Computed values

[rev-vdW-DF2] hexagonal titanium disulphide in P63/mmc, No. 194: volume = 19.1 Å³ per atom; vs observed: TiS2 (C2/m): volume = 39.12 Å³/atom (diffraction)
[GGA-PBEsol] full-Heusler VRu2Si (remark: not the ground state): volume = 12.7 Å³ per atom
[r²SCAN] rhombohedral Al1 Au2 Sc4 Zn1 in R-3m, No. 166: volume = 19.2 Å³ per atom
[r²SCAN] rhombohedral Al1 Cu2 O4 Sc1 in R-3m, No. 166, 1 + 1 superlattice: volume = 11.4 Å³ per atom
[SevenNet-l3i5 (machine-learned potential)] trigonal As1 Ga2 Sb1 in P3m1, No. 156, 2 + 2 superlattice: volume = 26.6 Å³ per atom
[GGA-PBEsol] tetragonal Ge1 Ni2 Si1 Ti1 in I4mm, No. 107, 1 + 1 superlattice: volume = 13.1 Å³ per atom
[r²SCAN] trigonal Hg3 S1 Se1 Te2 Zn1 in P3m1, No. 156, 3 + 3 superlattice: volume = 29.9 Å³ per atom
[MACE-MPA-0 (machine-learned potential)] trigonal Gd1 Lu1 O3 in P3m1, No. 156, 1 + 1 superlattice: volume = 13.5 Å³ per atom
[PET-MAD-S 1.6 (machine-learned potential)] hexagonal Au4 Pd1 Sr1 in P-6m2, No. 187: volume = 20.9 Å³ per atom
[LDA+U] rhombohedral Ga1 Ir3 Y2 in R-3m, No. 166: volume = 17.1 Å³ per atom
[CHGNet 0.3.0 (machine-learned potential)] monoclinic O8 P1 Sc2 V1 in P2/c, No. 13, 2 + 2 superlattice: volume = 11.4 Å³ per atom
[PET-MAD-S 1.6 (machine-learned potential)] tetragonal C1 N2 Zr4 in I-4m2, No. 119: volume = 14.2 Å³ per atom
[r²SCAN] BaPdRuSi2 in I-4m2: volume = 21.0 Å³ per atom
[SevenNet-0 (machine-learned potential)] NiSiGe in P4/mmm, 2 + 2 superlattice: volume = 14.5 Å³ per atom
[r²SCAN] orthorhombic Cu1 La1 S1 Sr1 Te2 in Cmcm, No. 63: volume = 28.5 Å³ per atom
[r²SCAN] Ca4Pt4AlCd in Pmmm, 1 + 1 superlattice: volume = 21.9 Å³ per atom
[optB88-vdW+U] fluorite-type tin(IV) oxide in Fm-3m, No. 225: volume = 11.3 Å³ per atom; vs observed: SnO2 (P42/mnm): volume = 11.92 Å³/atom (diffraction)
[r²SCAN] orthorhombic As1 P1 Si1 Zn1 in I212121, No. 24, 1 + 1 superlattice: volume = 20.1 Å³ per atom
[HSE06] monoclinic Ir4 V1 W1 in P2/c, No. 13, 2 + 2 superlattice: volume = 14.1 Å³ per atom
[r²SCAN] Mg2TaPd3 in P4/mmm: volume = 15.7 Å³ per atom
[SevenNet-0 (machine-learned potential)] orthorhombic Ir2 La2 Zn1 in Immm, No. 71: volume = 22.6 Å³ per atom
[r²SCAN] rhombohedral Co3 Ni3 Ru2 Ta2 Ti2 in R3m, No. 160, 2 + 2 superlattice: volume = 13.0 Å³ per atom
[GGA-PBEsol] MnCoFe6Pd2Ni2 in Pm, 1 + 1 superlattice (remark: doubtful): volume = 11.6 Å³ per atom
[SG4] orthorhombic Mo1 Pd1 Pt1 in Cmme, No. 67, 2 + 2 superlattice: volume = 14.8 Å³ per atom
[SOGGA] cubic strontium titanium trioxide: volume = 11.8 Å³ per atom; vs observed: volume = 11.85 Å³/atom (diffraction)
[r²SCAN] tetragonal Co1 Ge2 La1 Si1 in I4mm, No. 107: volume = 18.0 Å³ per atom
[HSE06] monoclinic Mg1 N3 P1 Zn1 in Cm, No. 8, 2 + 2 superlattice: volume = 10.6 Å³ per atom
[GGA-PBEsol] Pt2Pd2SiGe in P4mm, 1 + 1 superlattice: volume = 15.2 Å³ per atom
[rev-vdW-DF2] Ge2STe in Pm: volume = 25.7 Å³ per atom
[GGA-PBEsol] CrZrTaC3 in Imm2: volume = 10.8 Å³ per atom
[r²SCAN] monoclinic B2 Mo1 Re1 in P2/c, No. 13, 2 + 2 superlattice: volume = 10.1 Å³ per atom
[r²SCAN] CrFeNi8 in P4/m, 1 + 1 superlattice: volume = 10.9 Å³ per atom